Computed values

Ca1 O9 Pb2 Ta3 (space group P4/mmm, no. 123) (-0.5% biaxial strain parallel to (001)) was studied in PBEsol, where its density of states within about 0.4 eV of the Fermi level equals 0.349 states/eV per atom, its energy relative to the unstrained cell equals 1.041 meV/atom and its mean in-plane stress, positive in tension equals -2.284 GPa.
ordered Ga₀.₄Al₀.₆As (space group I4̄m2, no. 119) (-0.8% biaxial strain parallel to (001)) was studied in r2SCAN+D3(BJ), where its hole mass (harmonic mean over directions) equals 0.225 m_e, its energy relative to the unstrained cell equals 1.168 meV/atom and its mean in-plane stress, positive in tension equals -1.011 GPa.
Sc2AlBiO6 (space group R3) (+2% biaxial strain in the (0001) plane) was studied in HSEsol, where its calculated band gap equals 3.70 eV.
Experiment gives PtSi (Pnma) a = 5.93 Å (oP8, on the paper's own axes) and a density of 12.4 g/cm³ (MnP type). Within PBE, orthorhombic PtSi is found to have a lattice constant a of 5.654 Å, a lattice constant b of 3.630 Å, a lattice constant c of 5.996 Å, a density of 12.04 g/cm³, a mean distance to the nearest neighbour of 2.437 Å and a shortest distance from Si to its first shell of neighbours of 2.437 Å.
ordered Cs₀.₇₅Rb₀.₂₅F (space group Cmmm, no. 65) (uniaxially strained by +1.5% along [100]) was studied in PBE, where its lattice constant a equals 8.665 Å, its lattice constant b equals 12.04 Å, its lattice constant c equals 4.232 Å, its density equals 4.215 g/cm³, its mean distance to the nearest neighbour equals 2.986 Å and its shortest distance from Rb to its first shell of neighbours equals 2.951 Å.
Co1 Fe4 (space group Fmmm, no. 69) (uniaxially strained by +2% along [010]) was studied in PBE, where its lattice constant a equals 2.814 Å, its lattice constant b equals 4.100 Å, its lattice constant c equals 20.09 Å, its density equals 8.089 g/cm³, its mean distance to the nearest neighbour equals 2.448 Å and its shortest distance from Co to its first shell of neighbours equals 2.440 Å.
Cr2 Mo1 O9 (space group P4/mmm, no. 123) was studied in PBE, where its volume equals 12.6 Å³ per atom.
Within WC, Cr1 O6 W1 (space group P4/mmm, no. 123) (ε_biax = -3% in the (001) plane, all other strains zero) (remark: doubtful) is found to have a largest spin moment on one atom of 0.125 μB.
C6 Si1 Ta5 V2 (space group R3m, no. 160) (+1% biaxial strain parallel to (0001)) was studied in r2SCAN, where its strain normal to the (0001) plane equals -0.742 %.
Within PBEsol, Ag1 Ba1 Ge1 Li1 Se4 (space group I4̄, no. 82) (uniaxially strained by +2% along [001]) is found to have a calculated band gap of 0.66 eV.
Within PET-MAD-S 1.6+D3(BJ) (machine-learned potential), Br1 P1 Zn2 (space group R3m, no. 160) (+1% biaxial strain parallel to (0001)) is found to have a volume of 23.4 Å³ per atom.
Hf2 O6 Sn1 (space group P3̄m1, no. 164) was studied in PBEsol, where its lattice constant a equals 3.529 Å, its lattice constant c equals 8.931 Å, its density equals 9.854 g/cm³, its mean distance to the nearest neighbour equals 2.172 Å, its shortest distance from Sn to its first shell of neighbours equals 2.180 Å and its longest distance from Sn to its first shell of neighbours equals 2.261 Å.
Pb2HfSnO6 (space group P4/m) was studied in SevenNet-0 (machine-learned potential), where its formation energy equals -2.02 eV per atom.
Within SevenNet-0 (machine-learned potential), O1 P4 Y4 Zn1 (space group P4̄3m, no. 215) is found to have a volume of 20.7 Å³ per atom.
Experimentally, MgSiN2 (Pna21) has a smallest direct gap of 6.35 eV (film, optical transmittance). chalcopyrite MgSiN₂ (uniaxially strained by -1.6% along [001]) was studied in r2SCAN, where its calculated smallest direct gap equals 4.267 eV.
InCuH2O2 (space group C2) was studied in WC, where its density of states within about 0.2 eV of the Fermi level equals 0.039 states/eV per atom.